Computed values

- alpha-cristobalite SiO2 (P41212): RPBE (remark: doubtful: it includes the strain energy of another functional's geometry) ΔE (vs. P43212 phase) -0.04 meV per atom
- CuO (P63mc): SevenNet-l3i5 (machine-learned potential) C44 7.48 GPa, ν_VRH 0.484; vs experiment: CuO (C2/c): Poisson's ratio = 0.31 (polycrystal, measured elastic data extrapolated to full density)